orthorhombic magnesium cadmium zinc selenide MgCdZn3Se5 in Imm2; PET-MAD-S 1.6 (machine-learned potential); Voigt–Reuss–Hill shear modulus: 23.59 GPa; E_VRH: 61.95 GPa; Poisson's ratio (Voigt–Reuss–Hill average): 0.313; longitudinal acoustic velocity (polycrystalline average): 4.196 km s⁻¹; S-wave velocity of the polycrystalline material: 2.190 km s⁻¹; θD^el: 250.9 K
rhombohedral CuGePS in R3m; r2SCAN (remark: without LO-TO splitting); top zone-centre optical mode: 408 cm-1
rhombohedral cadmium tin bromide CdSnBr6 in R-3; BEEF-vdW; C13: 13.80 GPa; C33: 39.19 GPa; C44: 10.18 GPa; Poisson's ratio (Voigt–Reuss–Hill average): 0.285; longitudinal acoustic velocity (polycrystalline average): 2.636 km s⁻¹; S-wave velocity of the polycrystalline material: 1.446 km s⁻¹
tetragonal Ga2SiS in I-42d, [100] axis strained uniaxially by +2%; PBEsol (remark: doubtful); average electronic part of the relative permittivity: 12.15; zero-frequency electronic refractive index (directional average): 3.486
Cd3Mn2SeTe4 in I-4m2, on the lattice of Cd3Zn2SeTe4; HSE06; magnetic moment: 1.00 μB per atom
Fr2LuAgBr6 in Fm-3m, +0.75% uniaxial strain along [110]; PBEsol; ε(0): 10.6
orthorhombic Au5Ag intermetallic in Cmmm; EAM (force field) (remark: without LO-TO splitting); top zone-centre optical mode: 143 cm-1
monoclinic AgCNS in C2/c, +1.5% shear, axes [010] and [100]; DD-RSH-CAM; computed direct gap Eg,dir: 4.844 eV
Cu3C in P6322; LDA (VWN); average DOS within approximately ±0.2 eV of the Fermi level: 0.669 states/eV per atom
Li3SbSe4 in P-43m; PET-OMat-S (machine-learned potential); lattice thermal conductivity at room temperature, averaged over x, y and z: 2.229 W/mK; average lattice thermal conductivity of the isotopically pure crystal at room temperature: 2.260 W/mK
orthorhombic Cs3Rb3Zn2HgTe3 in Imm2; DD-r²SCANH; computed Eg: 2.91 eV
orthorhombic Y2Zn2Al4SiGe in Amm2; r2SCAN; mean atomic volume: 18.2 Å³ per atom
chalcostibite CuSbS2 in Pnma; r2SCAN; a-axis length: 6.083 Å; lattice constant b: 3.792 Å; c-axis lattice parameter: 14.56 Å; theoretical density: 4.933 g/cc; mean nearest-neighbor separation: 2.328 Å; shortest S–neighbor distance in the first coordination shell: 2.283 Å; vs observed: a = 6.018, b = 3.796, c = 14.495 Å (diffraction, on the paper's own axes), density 4.959 g/cm³ (chalcostibite, natural mineral, specific gravity)
cubic ruthenium aluminum germanide Ru4AlGe3 in Im-3m; r2SCAN; theoretical density: 10.02 g/cc; mean nearest-neighbor separation: 2.595 Å; a-axis length: 5.992 Å; mean interatomic distance between aluminum and its 8 nearest neighbouring atoms: 2.595 Å; mean interatomic distance between germanium and its 8 nearest neighbouring atoms: 2.595 Å
monoclinic Co2NiPt3Cu6 intermetallic in C2/m; EAM (force field); mean atomic volume: 12.1 Å³ per atom
tetragonal strontium calcium zirconium nitride SrCaZr2N4 in P4mm, constrained to the SrCaTi2N4 lattice; r²SCAN0; computed direct gap Eg,dir: 3.175 eV
Mo3Ru5 in P-6m2; PBEsol; average DOS within approximately ±0.2 eV of the Fermi level: 0.904 states/eV per atom; Voigt–Reuss–Hill shear modulus: 144.5 GPa; E_VRH: 375.6 GPa; C11: 497.2 GPa; C12: 237.9 GPa; C13: 188.9 GPa
InAgSn8 in C222; PBEsol (remark: without LO-TO splitting); top zone-centre optical mode: 146 cm-1
Cs2Na3LiP2 in Pm; PET-OMat-S (machine-learned potential); mean atomic volume: 31.0 Å³ per atom
tetragonal CoNi2 intermetallic in I4/mmm, biaxially strained by -0.5% in the (001) plane; r2SCAN (remark: without LO-TO splitting); top zone-centre optical mode: 289 cm-1
rhombohedral bismuth antimonide BiSb in R3m; LDA; mean atomic volume: 32.0 Å³ per atom
tetragonal Zr2VMoGa2 intermetallic in P-4m2; PET-OMat-S (machine-learned potential); C11: 151.0 GPa; C12: 170.6 GPa; C13: 85.01 GPa; C33: 250.3 GPa; C44: 73.29 GPa
La2CuSi in Fm-3m; r2SCAN; average DOS within approximately ±0.2 eV of the Fermi level: 0.858 states/eV per atom; average vF: 2.704 10⁵ m/s; unscreened plasma energy averaged over polarisation directions: 3.121 eV; bulk resistivity × MFP, directional mean: 19.73 10⁻¹⁶ Ω m²
tetragonal In2SnPb intermetallic in I-4m2, [010] axis strained uniaxially by +2%; LDA (remark: doubtful); average vF: 10.14 10⁵ m/s; energy difference ΔE with respect to the unstrained lattice: 0.554 meV per atom
Ti3C2Ge MAX phase; r2SCAN; enthalpy of formation: -1.00 eV atom⁻¹
In3As2S in P-3m1; TM; average DOS within approximately ±0.2 eV of the Fermi level: 0.206 states/eV per atom
CdZn3Se2Te2 in R3m; PBEsol; lowest zone-centre optic mode frequency (negative when imaginary): 27.31 cm-1
rhombohedral Ba2AuO2F in R-3m; PBEsol; conduction-band effective mass: 0.73 m_0
rhombohedral lithium lanthanum sulfide LiLaS2 in R3m; r²SCANh; computed Eg: 3.23 eV
hexagonal vanadium selenide VSe2 in P6_3mc; PBEsol+DMFT; largest local d moment surviving at long times in the paramagnet: 0.655 Bohr magnetons; maximum equal-time d-shell moment: 1.938 Bohr magnetons; quasiparticle mass renormalization: 1.701
BeMn4Se2Te3 in Cm, on the lattice of BeCd4Se2Te3; PBEsol; lowest zone-centre optic mode frequency (negative when imaginary): 40.72 cm-1
trigonal gallium aluminum arsenide Ga2AlAs3 in P3m1; HSE06; computed direct gap Eg,dir: 1.685 eV